DFT results

Q: What does r²SCAN+SOC give for Sc2NiPd (space group P4/mmm) (remark: doubtful)?
A: The density of states within about 0.2 eV of the Fermi energy is 0.573 states/eV per atom.

Task: estimate the DFT (r2SCAN) result for AlTaN (space group P4/nmm).
Answer: density of states within about 0.2 eV of the Fermi energy 0.365 states/eV per atom

Task: estimate the DFT (r2SCAN) result for SrLaZn2Si2 (space group P-3m1).
Answer: formation energy per atom -0.62 eV per atom

Task: estimate the SevenNet-0 (machine-learned potential) result for ordered Mg0.2Zn0.8Se0.4Te0.6 (space group I-4m2).
Answer: elastic stiffness constant C44 23.29 GPa, polycrystalline Poisson's ratio ν (Hill average) 0.332, longitudinal wave velocity of the polycrystalline aggregate 3.696 km s⁻¹, v_t (polycrystal) 1.856 km s⁻¹ and Debye temperature from elastic constants 204.5 K

Q: What does DFT (PBEsol) give for PdPt3Se4 (space group C2/m)?
A: The formation energy per atom is -0.14 eV per atom.

Q: What does r²SCAN+D3(BJ) give for HgSb2Se2Cl2 (space group C2/m)?
A: The theoretical energy gap is 1.12 eV.

Task: estimate the DFT (r2SCAN) result for Sn8EuCa3 (space group P-3m1).
Answer: polycrystalline Poisson's ratio ν (Hill average) 0.279, longitudinal wave velocity of the polycrystalline aggregate 3.534 km s⁻¹, v_t (polycrystal) 1.956 km s⁻¹ and Debye temperature from elastic constants 207.3 K

Task: estimate the DFT (r2SCAN) result for hcp aluminum ([0001] axis strained uniaxially by -1.6%) (remark: without LO-TO splitting).
Answer: highest optical phonon frequency at Γ 357 cm⁻¹

Task: estimate the WC result for AlNb (space group P213) (constrained to the NbSn lattice).
Answer: theoretical energy gap 0.00 eV

Q: What does DFT (r2SCAN) give for Ti2TaMo3 (space group Pm)?
A: The a is 4.383 Å, the length of lattice vector b is 3.203 Å, the c lattice constant is 7.252 Å, the density is 9.657 g cm⁻³, the average nearest-neighbor distance is 2.716 Å and the average bond length from Ta to its 14 closest atoms is 2.950 Å.

Task: estimate the WC result for SnAg3NaSe4 (space group P-43m).
Answer: theoretical min. direct gap 0.335 eV

Task: estimate the PET-OMat-S (machine-learned potential) result for AlNi2Pd (space group P4/mmm) ([001] axis strained uniaxially by -1%).
Answer: lowest optical phonon frequency at Γ (imaginary shown as negative) 145.9 cm⁻¹

Task: estimate the PBEsol+DMFT result for TiCrAs2 (space group P-3m1).
Answer: theoretical energy gap 0.00 eV

Q: What does DFT (r2SCAN) give for V5NbHf2S12 (space group P1)?
A: The formation energy per atom is -1.15 eV per atom.

Task: estimate the HISS result for yttrium niobate (YNbO4) (space group P2/c).
Answer: theoretical energy gap 5.90 eV
In experiments on YNbO4 (C2/c), the band gap is 4.1 eV (powder, absorption edge and luminescence excitation).

Q: What does PET-OMat-S (machine-learned potential) give for LiZrIrSi (space group F-43m)?
A: The bulk modulus K is 159 GPa.

Q: What does mBEEF give for Ag8B3C (space group Pm-3m)?
A: The density of states within about 0.4 eV of the Fermi energy is 0.426 states/eV per atom.

Task: estimate the HSE12s+SOC result for Mo2CrSi (space group Ama2).
Answer: density of states within about 0.4 eV of the Fermi energy 0.425 states/eV per atom and energy relative to the composition-weighted average of Mo3Si and Cr3Si in their Pm-3n forms 53.32 meV/atom

Task: estimate the DFT (PBEsol) result for Hf2N2O (space group I4/mmm).
Answer: static relative permittivity 12.5

Task: estimate the LAK result for AlZnPd2 (space group P4/mmm) (constrained to the Pd2AuAl lattice).
Answer: density of states within about 0.2 eV of the Fermi energy 0.401 states/eV per atom and mean Fermi velocity ⟨v_F⟩ 7.203 10⁵ m/s

Q: What does hybrid DFT (HSE06) give for chalcopyrite In0.5Ga0.5P (space group I-42d)?
A: The theoretical energy gap is 1.95 eV.
When In0.5Ga0.5P (alloy, F-43m) is measured, the band gap is 1.85 eV (direct).

Task: estimate the DFT (r2SCAN) result for Ca2N2F (space group C2/c) (remark: without LO-TO splitting).
Answer: highest optical phonon frequency at Γ 1249 cm⁻¹

Task: estimate the hybrid DFT (HSE06) result for 1T-silicon ditelluride.
Answer: theoretical energy gap 0.00 eV

Task: estimate the DFT-LDA result for PbAlCa6O2 (space group Fm-3m).
Answer: formation energy per atom -1.65 eV per atom